Ti2SrCaO6 [#38] by DFT (r2SCAN) -> volume per atom 11.8 Å3/atom
Sc2AlN3 [#12] by DFT (LDA) -> volume per atom 10.0 Å3/atom
CuPt-ordered In0.5Ga0.5As [#160], (0001)-plane biaxial strain: +2.4% by DFT (PBEsol) -> volume per atom 26.3 Å3/atom
cubic SrZrO3 [Pm-3m] by DFT (r2SCAN) -> volume per atom 14.2 Å3/atom; vs measured: SrZrO3 (Pnma): volume 13.79 Å³/atom (diffraction)
LiF by PBEsol+D3 -> volume per atom 7.8 Å3/atom; vs measured: volume 8.17 Å³/atom (diffraction)
Mo3SnSe2Te6 [#44] by rVV10 -> volume per atom 26.5 Å3/atom
NbTa3N4O4 [#8] by CHGNet 0.3.0 (machine-learned potential) -> volume per atom 13.8 Å3/atom
cubic LuH2 by DFT (r2SCAN) -> volume per atom 10.4 Å3/atom; vs measured: volume 10.62 Å³/atom (diffraction)
HfSiO4 [#5] by SevenNet-0 (machine-learned potential) -> volume per atom 23.4 Å3/atom; vs measured: HfSiO4 (I41/amd): volume 10.73 Å³/atom (diffraction)
rock-salt HfC [Fm-3m], +0.5% uniaxial strain along [001] by DFT (PBEsol) -> volume per atom 12.3 Å3/atom
mitrofanovite Pt3Te4, (0001)-plane biaxial strain: +3% by PBE+D3(BJ) -> volume per atom 23.6 Å3/atom; vs measured: unstrained Pt3Te4 (R-3m): volume 23.21 Å³/atom (diffraction)
Te2Nb2O9 [#43] by DFT (PBEsol) -> volume per atom 13.9 Å3/atom
Ga3N2P [P3m1], +2.4% biaxial strain in the (0001) plane by PET-OMAD-S (machine-learned potential) -> volume per atom 14.4 Å3/atom
AgTa [#129] by DFT (LDA) -> volume per atom 16.8 Å3/atom
NaAgClBr [R3m] by DFT (r2SCAN) -> volume per atom 23.3 Å3/atom
4H-SiC by r2SCAN+D3(BJ) -> volume per atom 10.2 Å3/atom; vs measured: SiC (R3m): volume 10.33 Å³/atom (diffraction)
Co [Fm-3m] by DFT (PBEsol) -> volume per atom 10.5 Å3/atom; vs measured: volume 11.13 Å³/atom (291 K, diffraction)
monoclinic SnK2Br6 by DFT (PBE) -> volume per atom 36.3 Å3/atom
rhombohedral NbNaO3 [#161], uniaxial strain ε = +0.75% along [0001] by DFT (PBE) -> volume per atom 12.4 Å3/atom; vs measured: unstrained NbNaO3 (R3c): volume 11.93 Å³/atom (84 K, diffraction)
Ti3V2N5 [Immm], -1.5% uniaxial strain along [100] by PET-MAD-S 1.6 (machine-learned potential) -> volume per atom 9.1 Å3/atom
VGeSi [#22], (010)-plane biaxial strain: +0.8% by DFT (PBE) -> volume per atom 14.0 Å3/atom
Ru3Cr3P2 [#6], (010)-plane biaxial strain: +2% by PET-MAD-S 1.6 (machine-learned potential) -> volume per atom 12.9 Å3/atom
MnSi2 [#140] by PET-OMat-S (machine-learned potential) -> volume per atom 12.6 Å3/atom
NbSrO3 [#221], at a pressure of 20 GPa by PET-MAD-S 1.6 (machine-learned potential) -> volume per atom 12.0 Å3/atom; vs measured: NbSrO3 (Pnma) at ambient pressure: volume 13.07 Å³/atom (diffraction)